{"compound": "Gd6MnPo2", "space_group": "P-62m", "method": "r2SCAN", "total magnetic moment per atom [Bohr magnetons per atom]": 4.98}
{"compound": "CeRh3B2", "space_group": "P6/mmm", "method": "r2SCAN", "remark": "the magnetic order is undecided", "total magnetic moment per atom [Bohr magnetons per atom]": 0.15, "observed": "saturation moment per atom 0.06667 μB (hexagonal, quoted from earlier experiments)"}